Formula; Space group; Method; Result; experiment
LiBeCO3F; P63, #173; DFT-HSE06; "calculated minimum direct band gap 8.52 eV; density 1.89 g/cm³; E_hull (compound itself excluded from the hull) -4 meV atom⁻¹"; -
VI2; Pbcn, #60; DFT-HSE06; calculated minimum direct band gap 3.11 eV; -
MgKCl3; Pnma, #62; DFT-HSE06; calculated minimum direct band gap 6.14 eV; -
two-layer pseudowollastonite (CaSiO3); -; DFT-HSE06; calculated minimum direct band gap 6.58 eV; -
SnMgK2Se4; I-42m, #121; HSEsol; "calculated minimum direct band gap 2.97 eV; density 4.08 g/cm³; E_hull (compound itself excluded from the hull) -15 meV atom⁻¹"; -
SnLi2TeI2; I4/mmm, #139; DFT-HSE06; calculated minimum direct band gap 0.52 eV; -
ZnNiCo3O8; R3m; r2SCAN+U; calculated minimum direct band gap 0.55 eV; -
NaGeH3; R3m, #160; DFT-r2SCAN; calculated minimum direct band gap 3.09 eV; -
PbAlSnBr7; P3; DFT-HSE06; calculated minimum direct band gap 3.35 eV; -
NaMgBe3F9; R3; DFT-HSE06; calculated minimum direct band gap 9.60 eV; -
KSH; P21/m, #11; r2SCANh; "calculated minimum direct band gap 4.51 eV; density 1.73 g/cm³"; KSH (rhombohedral, R-3m): density = 1.69 g/cm³ (directly measured, not from X-rays)
Pd2CsF5; Imma, #74; DFT-r2SCAN; calculated minimum direct band gap 0.99 eV; -
BeBaSiO4; F-43m, #216; DFT-HSE06; "calculated minimum direct band gap 5.64 eV; density 3.94 g/cm³; E_hull (compound itself excluded from the hull) 35 meV atom⁻¹"; -
CaKI3; Cmcm, #63; DFT-HSE06; calculated minimum direct band gap 4.75 eV; -
Na4B2O5; Cmcm; DFT-r2SCAN; calculated minimum direct band gap 3.92 eV; -
AlLuSe3; Cmc21, #36; DFT-HSE06; calculated minimum direct band gap 2.79 eV; -
Cr2Li5H13; C2/m, #12; DFT-r2SCAN; calculated minimum direct band gap 0.63 eV; -
Zr5Bi2S13; R-3m, #166; DFT-HSE06; calculated minimum direct band gap 1.48 eV; -
BeLi2OF2; R3m, #160; PBE0; "calculated minimum direct band gap 10.15 eV; density 2.84 g/cm³; E_hull (compound itself excluded from the hull) 25 meV atom⁻¹"; -
TiKCl3; P63/mmc, #194; DFT-HSE06; calculated minimum direct band gap 2.43 eV; -
rutile GeO2; -; DFT-HSE06; calculated minimum direct band gap 3.74 eV; band gap = 4.68 eV (rutile, 10 K, optical absorption)
Na2SiO3; Cmc21, #36; DFT-HSE06; calculated minimum direct band gap 6.06 eV; -
CoCl; P63/mmc; DFT-HSE06; calculated minimum direct band gap 1.75 eV; -
Rb3NiO6; C2, #5; r2SCAN+U; calculated minimum direct band gap 0.69 eV; -